First-principles data

- Fe2Ca3B4C4P2 [#68]: r²SCAN maximum magnetic moment on an individual atom 2.38 μ_B, magnetization 0.00 T, abs((N_↑ − N_↓)/(N_↑ + N_↓)) at EF 0.00 %, energy of the lowest non-ferromagnetic order relative to the ferromagnetic state -202.3 meV per magnetic atom
- Be10Si3O16 [Pmn21]: r²SCAN E_form -2.9 eV per atom
- anatase HfO2 [#141]: r²SCAN crystallographic density Dx 8.32 g/cm3, crystal binding energy relative to isolated atoms 7.78 eV per atom [lab value: HfO2 (phase not stated): cohesive energy 7.98 eV per atom (atomization enthalpy at 298 K, from measured heats, thermochemical cycle); HfO2 (tetragonal, P42/nmc): density 10 g/cm³]
- Ba5Sc2Ru2O13 [Cmcm]: r²SCAN total magnetic moment per atom 0.0 Bohr magnetons per atom
- IrZn2Sb [P42nm]: r2SCAN+rVV10 E_form -0.1 eV per atom
- GaZnGeN3 [#33]: r²SCAN calculated energy band gap 2.2 eV [lab value: GaZnGeN3 (alloy, P63mc): band gap 3.03 eV (diffuse reflectance)]
- antifluorite Be2C: r2SCAN+rVV10 G 244 GPa, Young's modulus 526 GPa [lab value: Young's modulus 314.4 GPa (CaF2 type)]
- Cd2HgO3 [#166]: HSE calculated energy band gap 1.3 eV
- Hf2TiN2 [C2/m]: r²SCAN total magnetic moment per atom 0.0 Bohr magnetons per atom
- Al2CuSbO6 [#33]: r2SCAN+rVV10 crystallographic density Dx 5.34 g/cm3, energy relative to competing phases 169 meV/atom, crystal binding energy relative to isolated atoms 5.34 eV per atom
- Al5Ru2Fe4Nb [#10]: r²SCAN mean atomic volume 13 Å³ per atom
- Pd12Co4S7 [#217]: r²SCAN maximum magnetic moment on an individual atom 1.83 μ_B, energy of the lowest non-ferromagnetic order relative to the ferromagnetic state -8 meV per magnetic atom
- Ni5Sc3La2 [#11], non-spin-polarized: r²SCAN calculated energy band gap 0.0 eV
- SrB2O5H2 [#4], non-spin-polarized: r2SCAN+rVV10 crystallographic density Dx 3.69 g/cm3, crystal binding energy relative to isolated atoms 5.72 eV per atom
- RuNi5La4 [#12]: r²SCAN total magnetic moment per atom 0.0 Bohr magnetons per atom
- ScReAs3 [P21/m], no spin: r2SCAN+rVV10 crystallographic density Dx 8.44 g/cm3, crystal binding energy relative to isolated atoms 4.82 eV per atom, D(EF) 0.361 per eV per atom